HSE06 hybrid DFT run on trigonal PbSn₂O₆ (P321) finished: DIBL of the nFET = 36 mV/V, electron drift mobility along the source–drain axis = 389 cm²/Vs, POP scattering rate for electrons in the channel = 26.6 per ps, n-FET subthreshold swing = 66 mV per decade
r2SCAN meta-GGA run on GaAsO4 (Cmmm) finished: volume per atom = 10 A^3/atom [experiment: GaAsO4 (P3121): volume 13.61 Å³/atom (173 K, diffraction)]
r2SCAN+D4 run on rhombohedral Bi₂CdSe₂S₂ (R-3m) finished: enthalpy of formation = -0.5 eV atom⁻¹
r2SCAN meta-GGA run on rhombohedral AgInTe₂ (silver indium telluride) (R3m) finished: ρ_calc = 5.77 g/cm³, energy above the convex hull of competing phases = 64 meV per atom, total DOS at the Fermi energy = 0.14 per eV per atom [experiment: AgInTe2 (chalcopyrite, I-42d): density 6.12 g/cm³ (X-ray)]
r2SCAN meta-GGA run on cubic Ni₅Be₄Si₄ (P-43m) finished: enthalpy of formation = -0.3 eV atom⁻¹
r2SCAN meta-GGA run on tetragonal HfGa₂Al (P4/mmm) finished: rms electron velocity at the Fermi level = 10.15 10⁵ m/s, unscreened plasma frequency along a = 7.76 eV, b-axis plasma frequency = 7.76 eV, ωp,c = 7.28 eV
r2SCAN meta-GGA run on monoclinic LiNi₆O₇ (C2/m) finished: volume per atom = 9 A^3/atom
r2SCAN meta-GGA run on Mg3Bi2 (P42/nmc) finished: ρ_calc = 5.20 g/cm³, energy above the convex hull of competing phases = -96 meV per atom, cohesive energy (E_coh) = 2.27 eV atom⁻¹ [experiment: Mg3Bi2 (P-3m1): density 5.945 g/cm³ (298 K)]